First-principles data

When Zr₃Ti₅N₈ (R3̄m) is calculated with r2SCAN+SOC (remark: doubtful: it includes the strain energy of another functional's geometry), the formation energy is -1.9 eV atom⁻¹.
When NbSeI (F-43m) is calculated with PBEsol+DMFT, the long-time d-shell moment in the paramagnet (maximum over sites) is 0.370 μB, the maximum instantaneous local moment of a d shell is 1.712 μB and the m*/m_band is 1.278.
When substitutional Ga on the Ge site (Ga_Ge) (site 7 of 9) in Sn₄Ge₉Si₃ (P1) (1 in 18) is calculated with r2SCAN+rVV10, the substitutional energy is 0.0 eV.
We ran r²SCAN on a neutral Ni antisite on the Si site (Ni_Si) (site 1 of 3) in Ca₂Pt₃NiSi₄ (P4̄m2) (30-atom cell) and found that its average outward movement of the atoms coordinating the defect site is 0.072 Å and its maximum host-atom displacement is 0.165 Å.
We ran PBEsol+D3 on CdMg2O3 (Cmc21) (remark: doubtful: it includes the strain energy of another functional's geometry) and found that its formation energy is -2.1 eV atom⁻¹.
When a (101̄0)-oriented surface of Hf₃Au₂CuAl₃ (P6̄2m) (17.5 Å film) is calculated with HISS, the workfunction is 4.1 eV.
When a (112̄0)-oriented surface of Ba₂Pt (R3̄m) (6.8 Å film) is calculated with HSE06, the calculated E_g is 0.0 eV.
When Ta substituting for W (next to 6 Te) in W2STe3 (P-3m1) (1 in 12) is calculated with r2SCAN+rVV10, the a-axis length is 3.449 Å, the lattice parameter c is 27.62 Å, the doped-site bond distance d_avg, averaged over the 6 nearest neighbours is 2.746 Å and the relative change in volume per atom is 0.474 %.
Experimentally, TeO3 (R-3c) has a band gap of 3.25 eV (VF3-type rhombohedral (phase I, beta-TeO3), powder). We ran PBEsol on TeO3 (R-3c) and found that its calculated largest energy gap near the Fermi level is 1.315 eV and its calculated energy separation between the highest filled and lowest empty states is 1.315 eV.
We ran r2SCAN+D3(BJ) on substitutional Br on the Te site (Br_Te) in Ga₂S₂Te (I4₁md) (1 in 6) (remark: doubtful: it includes the strain energy of another functional's geometry) and found that its substitutional energy is 0.6 eV.
When substitutional Si on the Ga site (Si_Ga) (11-fold site) in TiIrGa₅ (P4/mmm) (20% Si) is calculated with WC, the D(E) averaged from about 0.4 eV below to about 0.4 eV above E_F is 0.476 states/eV per atom.
When a neutral vacancy on the B sublattice (V_B) (6-fold site) in IrB₃ (P6̄m2) (72-atom cell, Ir-rich) is calculated with r²SCAN (remark: doubtful), the energy of formation is 0.3 eV.
When La4CoPd (P2/m) is calculated with WC (remark: doubtful: it includes the strain energy of another functional's geometry), the mixing energy relative to La₂Pd and La₂Co in the R3̄m structure is -13.70 meV atom⁻¹.
When substitutional Fe on the In site (Fe_In) in InTe (Fm3̄m) (1 in 16) is calculated with r²SCAN (remark: doubtful: the run may have ended in a false, metastable or unconverged electronic or spin state), the substitutional energy is 1.3 eV.
When a (1 0 0)-oriented surface of Ag₂Al (P4/nmm) (4.3 Å film) is calculated with r²SCAN (remark: doubtful), the D(E) averaged from about 0.2 eV below to about 0.2 eV above E_F is 0.331 states/eV per atom.
We ran HSE06 on the neutral Ga self-interstitial (Gaᵢ) in In₃Ga₂Sb₅ (Cm) (30-atom cell) and found that its calculated largest energy gap near the Fermi level is 0.465 eV and its calculated energy separation between the highest filled and lowest empty states is 0.000 eV.